Simulation summary

LDA run on orthorhombic iron tetraboride, (100) plane strained biaxially by -2.4% finished: V/N = 6.7 Å³ per atom [lab value: unstrained FeB4 (Pnnm): volume = 7.28 Å³/atom (diffraction)]